Calculated properties

C30H12O4 [P-1], at 6 GPa by DSH => calculated band gap 1.96 eV; vs observed: C30H12O4 (P-1): optical gap = 2.2 eV (film, UV-vis absorption onset)
Bi3O4At [P4/mmm] by PET-MAD-S 1.6 (machine-learned potential) => elastic constant C44 26.34 GPa, Hill-averaged Poisson ratio 0.263, vL (polycrystal) 3.532 km/s, polycrystalline shear wave velocity 2.002 km/s, elastic-constant Debye temperature TD 245.0 K